[HISS] hexagonal BaNiO3 (space group P6_3mc, No. 186), -3% uniaxial strain along [11-20]: calculated direct band gap = 3.530 eV
[PBE0] triclinic Zn4Si3GeN8 (space group P1, No. 1), at 3 GPa: calculated direct band gap = 5.468 eV
[HISS] orthorhombic Be2CdZnTe2Se2 (space group Pmm2, No. 25): calculated direct band gap = 2.430 eV
[DSH+SOC] cubic Pb6HfO8 (space group Fm-3m, No. 225): calculated direct band gap = 0.682 eV
[HISS+SOC] rhombohedral PbCdSe2 (space group R3m, No. 160), on the lattice of HgCdSe2: calculated direct band gap = 1.486 eV
[DSH] Na2AgAsO4 (space group I-4): calculated direct band gap = 5.379 eV
[DFT-HSE06] rhombohedral MgSnF6 (space group R-3, No. 148): calculated direct band gap = 7.775 eV
[DFT-HSE06] Cu2CdSiS4 (space group Pmn21), at 2.5 GPa: calculated direct band gap = 2.454 eV [experiment: Cu2CdSiS4 (orthorhombic, Pmn21) at ambient pressure: band gap = 2.45 eV]
[DFT-HSE06] tetragonal CdHgS2 (space group P-4m2, No. 115), at 8 GPa: calculated direct band gap = 1.342 eV
[DFT-HSE06] CdBe3S3Se (space group Pmm2), +3% uniaxial strain along [100], other dimensions held: calculated direct band gap = 3.464 eV, E_strain = 6.968 meV/atom, longitudinal stress in uniaxial tension (+) or compression (−) = 4.163 GPa
[DFT-HSE06] h-BN (space group P63/mmc), +3.6% shear strain between [11-20] and [0001] (remark: doubtful: the step to a band edge, which was taken from another method's bands, may not hold here): calculated direct band gap = 5.861 eV [experiment: BN (hexagonal (layered), P63/mmc): smallest direct gap = 6.42 eV (film, 300 K, photocurrent excitation spectroscopy)]
[DFT-HSE06] Li7TaO6 (space group R3), -1.5% biaxial strain in the (11-20) plane: calculated direct band gap = 6.366 eV